Crystal & Symmetry & Theory & Remark & Result & expt. \\
\hline
rhombohedral Bi$_{2}$SeTe$_{2}$ & R3m, no. 160 & rev-vdW-DF2 & doubtful: the gap is so narrow that the bands may be inverted & harmonic mean of the directional hole effective masses 0.114 mₑ & - \\
tetragonal Pd$_{9}$Cr$_{2}$Ti & P4/mmm, no. 123 & DFT-PBEsol & - & calculated band gap 0.00 eV & - \\
tetragonal CO$_{2}$ & P4$_{2}$/mnm, no. 136 & PET-OMat-S+D3(BJ) (machine-learned potential) & - & V/N 15.3 Å3/atom & CO2 (Pa-3): volume 14.82 Å³/atom (150 K, diffraction) \\
trigonal ZnPb$_{5}$STe$_{5}$ & P3m1, no. 156 & r2SCAN-L & - & formation energy from the elements -0.37 eV/atom & - \\
tetragonal AuPd$_{5}$P & P4/mmm, no. 123 & DFT-r2SCAN & - & V/N 15.4 Å3/atom & - \\
trigonal GaZnCuO$_{3}$ & P3m1, no. 156 & v2-sregTM & - & mean density of states in a window of roughly ±0.2 eV centred on E$_{F}$ 0.820 states/eV per atom & - \\
tetragonal TiHfCa$_{2}$O$_{6}$ & P4/mbm, no. 127 & optB88-vdW & - & energy relative to the I4/m ordering 4.277 meV atom⁻¹ & - \\
tetragonal CuLiSO$_{4}$ & I$\bar{4}$, no. 82 & DFT-PBEsol & - & G$_{H}$ 14.51 GPa; VRH Young's modulus 40.02 GPa; elastic modulus C$_{11}$ 67.91 GPa; elastic modulus C$_{12}$ 39.08 GPa; elastic modulus C$_{13}$ 55.21 GPa & - \\